{"formula": "TaSbO5", "sg": "I4mm", "xc": "DFT (PBEsol)", "effective mass of electrons [m_e]": 0.92}
{"formula": "HfSiC2", "sg": "P63mc", "case": "ε_biax = +0.5% in the (10-10) plane", "xc": "DFT (PBEsol)", "unit-cell parameter c [Å]": 10.77, "crystallographic density D_x [g/cm^3]": 7.330, "avg. NN distance r_NN [Å]": 1.947, "minimum first-shell distance around Hf [Å]": 2.077, "maximum first-shell Hf–neighbour separation r_max [Å]": 2.232, "out-of-plane strain normal to (10-10) [%]": -0.389}
{"formula": "ordered Ga0.5Al0.5As0.5Sb0.5", "sg": "R3m", "case": "[1-100], [11-20] shear strain component = +4.5%", "xc": "SevenNet-l3i5+D3(BJ) (machine-learned potential)", "lowest Γ-point phonon frequency excluding acoustic modes (imaginary reported as negative) [cm-1]": 57.78}
{"formula": "Mn-Fe-Co compound MnFeCo2", "sg": "P2/m", "case": "+3% uniaxial strain parallel to [100]", "xc": "MEAM (force field)", "mean atomic volume [Å³ per atom]": 11.6}
{"formula": "CdHgSnS4", "sg": "I-4", "xc": "PET-OMat-S (machine-learned potential)", "G_H [GPa]": 14.76, "E_VRH [GPa]": 37.38, "elastic constant C11 [GPa]": 40.34, "elastic constant C12 [GPa]": 25.67, "elastic constant C13 [GPa]": 18.45, "elastic constant C33 [GPa]": 36.50}
{"formula": "yttrium scandium aluminum nitride (Y3Sc2Al3N8)", "sg": "Cm", "xc": "HSEsol", "calculated smallest valence-to-conduction band gap at the same k-point [eV]": 2.386}
{"formula": "GaAlAs2", "sg": "Cm", "xc": "DFT (PBEsol)", "remark": "doubtful: it relaxed to a cell whose proportions differ from the given one's by over 8%", "calculated E_g [eV]": 0.81}
{"formula": "gallium aluminum phosphide (Ga5AlP6)", "sg": "P3m1", "xc": "DFT (PBE)", "lattice constant a [Å]": 3.881, "unit-cell parameter c [Å]": 19.18, "crystallographic density D_x [g/cm^3]": 3.727, "avg. NN distance r_NN [Å]": 2.381, "minimum first-shell distance around P [Å]": 2.377, "maximum first-shell P–neighbour separation r_max [Å]": 2.394}
{"formula": "lead zinc iodide (PbZnI4)", "sg": "P3m1", "case": "ε_biax = +2.4% in the (0001) plane", "xc": "HSE06@PBE", "calculated E_g [eV]": 2.10}
{"formula": "LuMn2NiGa2", "sg": "P-62m", "xc": "DFT (PBE)", "heat of formation [eV per atom]": -0.26}
{"formula": "chromium molybdenum oxide (CrMoO6)", "case": "two-dimensional structure", "xc": "DFT (PBEsol)", "remark": "doubtful", "ionization potential [eV]": 8.64}
{"formula": "α-Si3N4", "case": "ε_biax = +2.4% in the (0001) plane", "xc": "DFT (PBE)", "out-of-plane strain normal to (0001) [%]": -1.215}
{"formula": "hafnium niobium titanium silicide (Hf2NbTiSi4)", "sg": "Pm", "xc": "DFT (PBEsol)", "density of states N(E) averaged over approximately E_F ± 0.2 eV [states/eV per atom]": 0.419}
{"formula": "Ga3Al2As5", "sg": "R3m", "xc": "PBE0", "calculated E_g [eV]": 2.01, "observed": "Al0.40Ga0.60As (alloy, F-43m): band gap 1.92 eV (film, 296 K, band-edge photoluminescence peak energy, composition by AES)"}
{"formula": "scandium gallium aluminum nitride (Sc2Ga2Al3N7)", "sg": "Cm", "case": "ε_biax = -1.2% in the (001) plane", "xc": "DFT (PBEsol)", "total energy per atom referenced to zero strain [meV atom⁻¹]": 4.292, "⟨σ_∥⟩ (tension positive) [GPa]": -6.022}
{"formula": "Ca3WO6", "sg": "R-3", "case": "at 8 GPa", "xc": "DFT (PBEsol)", "ΔV/V_0 [%]": -5.813}
{"formula": "YLuO3", "sg": "P3m1", "case": "+2.4% biaxial strain in the (0001) plane", "xc": "DFT (PBE)", "lattice constant a [Å]": 3.704, "unit-cell parameter c [Å]": 5.684, "crystallographic density D_x [g/cm^3]": 7.666, "avg. NN distance r_NN [Å]": 2.272, "minimum first-shell distance around O [Å]": 2.191, "maximum first-shell O–neighbour separation r_max [Å]": 2.591}
{"formula": "δ-SnAu", "sg": "P63/mmc", "case": "[0001], [11-20] shear strain component = +1.5%", "xc": "DFT (PBEsol)", "density of states N(E) averaged over approximately E_F ± 0.2 eV [states/eV per atom]": 0.319, "mean Fermi speed [10⁵ m/s]": 11.37, "total energy per atom referenced to zero strain [meV atom⁻¹]": 0.407, "shear component of the stress tensor [GPa]": 0.408}
{"formula": "strontium calcium tungsten oxide (Sr2CaWO6)", "sg": "Fm-3m", "xc": "vdW-DF-cx", "mean atomic volume [Å³ per atom]": 14.0, "observed": "Sr2CaWO6 (P21/c): volume 13.84 Å³/atom (293 K, diffraction)"}
{"formula": "Ir-Ni-Cu-Al compound IrNi2Cu2Al5", "sg": "Cm", "case": "ε_biax = -2% in the (001) plane", "xc": "DFT (r2SCAN)", "calculated E_g [eV]": 0.00}
{"formula": "Co", "sg": "Fm-3m", "xc": "optB88-vdW", "bulk modulus K [GPa]": 217, "observed": "bulk modulus 187 GPa (fcc)"}
{"formula": "HfCrTiN3", "sg": "Imm2", "xc": "SevenNet-0 (machine-learned potential)", "lowest Γ-point phonon frequency excluding acoustic modes (imaginary reported as negative) [cm-1]": 118.0}
{"formula": "ordered Cd0.5Zn0.5S", "sg": "R3m", "case": "ε_biax = -1% in the (10-10) plane", "xc": "DFT (PBEsol)", "calculated E_g [eV]": 1.27}
{"formula": "barium titanium tin oxide (Ba3Ti2SnO9)", "sg": "Cmmm", "case": "ε_biax = -2% in the (001) plane", "xc": "MACE-MPA-0 (machine-learned potential)", "mean atomic volume [Å³ per atom]": 13.2}